Calculated properties

## HfGeTi2O8 [Pmm2]
HSEsol results
calculated smallest direct gap: 3.828 eV

## Sc2TaNbO8 [P2], +6.75% shear strain between [010] and [100]
GW (G0W0 from PBE) results
calculated smallest direct gap: 5.532 eV

## α-gallium(III) phosphate [P3121], (0001) in-plane biaxial strain of +2%, no out-of-plane cell relaxation
HSE06@PBE results
calculated smallest direct gap: 6.337 eV
experimental value: unstrained GaPO4 (P3121): band gap = 7.1 eV

## lanthanum gallium oxide [Pm-3m], at 2 GPa
HSE06@PBE results
calculated smallest direct gap: 5.338 eV
experimental value: LaGaO3 (Pnma) at ambient pressure: band gap = 4.4 eV

## ordered Ge0.25Si0.75 [P-4m2], (100) biaxial strain, ε = -1%
GW (G0W0 from PBE) results
calculated smallest direct gap: 0.945 eV

## LuScSi2O7 [C2], (010) biaxial strain, ε = +0.8%
PBEsol results
calculated smallest direct gap: 4.853 eV

## ordered Hf0.5Zr0.5S2 [P2/m], sheared by +2.25% between the [010] and [100] axes
LDA results
calculated smallest direct gap: 0.778 eV

## KYBiTaO6 [P4mm]
HSE06@PBE results
calculated smallest direct gap: 3.326 eV

## ordered Ge1.5Si1.5N4 [C2], (010) in-plane biaxial strain of +2.4%, no out-of-plane cell relaxation
PBE0@PBE results
calculated smallest direct gap: 4.495 eV

## InAl2F9 [P4/mmm]
HSE06 results
calculated smallest direct gap: 7.649 eV

## PtPb3Se2Te2 [Pm]
PBEsol results
remark: doubtful: the gap is so narrow that the bands may be crossed or inverted
calculated smallest direct gap: 0.294 eV

## rocksalt indium mononitride, at 10 GPa
revTPSS results
calculated smallest direct gap: 1.045 eV
experimental value: InN (wurtzite, P63mc) at ambient pressure: band gap = 0.7 eV (298 K, approximate)